Calculated properties

Crystal & Symmetry & Case & Functional & Average volume per atom [Å³/atom] & measured \\
\hline
cubic Rb$_2$VMnF$_6$ & No. 225 & - & DFT-PBEsol & 14.5 & - \\
orthorhombic MgCu$_2$SiS$_4$ & No. 31 & biaxially strained by +1.5% in the (001) plane & DFT (LDA) & 18.3 & unstrained MgCu2SiS4 (Pmn21): volume = 18.83 Å³/atom (293 K, diffraction) \\
trigonal Ga$_2$AlPAs$_2$ & No. 156 & external pressure of 4 GPa & DFT-r2SCAN & 21.0 & - \\
tetragonal NbCu & No. 123 & - & TPSS & 14.7 & - \\
NaGaGe & P63/mmc & - & DFT-r2SCAN & 23.3 & - \\
tetragonal Cd$_2$OS & No. 122 & - & SG4 & 20.1 & - \\
V2GaC & P63/mmc & -1.5% biaxial strain in the (0001) plane & DFT-r2SCAN & 11.6 & - \\
C11b Ti$_2$Pd & - & biaxially strained by -1.5% in the (110) plane & DFT-PBEsol & 15.3 & unstrained Ti2Pd (I4/mmm): volume = 16.00 Å³/atom (diffraction) \\
rhombohedral InAlS$_3$ & No. 160 & biaxially strained by +1.5% in the (0001) plane & PET-OMat-S+D3(BJ) (machine-learned potential) & 21.9 & - \\
rhombohedral Na$_5$Ga$_2$ & No. 166 & - & DFT (LDA) & 23.5 & - \\
Cd2Hg2ZnS5 & R3m & +1.5% biaxial strain in the (0001) plane & DFT-r2SCAN & 24.9 & - \\
SnZnSeTe & Pmn21 & - & rVV10 & 30.7 & - \\
rhombohedral IrCu$_5$ & No. 155 & - & DFT-r2SCAN & 12.1 & - \\
CuF3 & R-3c & -1.2% biaxial strain in the (10-10) plane & PET-OMAD-S+D3(BJ) (machine-learned potential) & 11.3 & - \\
tetragonal CSi$_7$ & No. 121 & - & PET-MAD-S 1.6 (machine-learned potential) & 17.1 & - \\
rhombohedral Pd$_3$Sn$_2$S$_2$ & No. 166 & - & PET-OMat-S (machine-learned potential) & 19.9 & - \\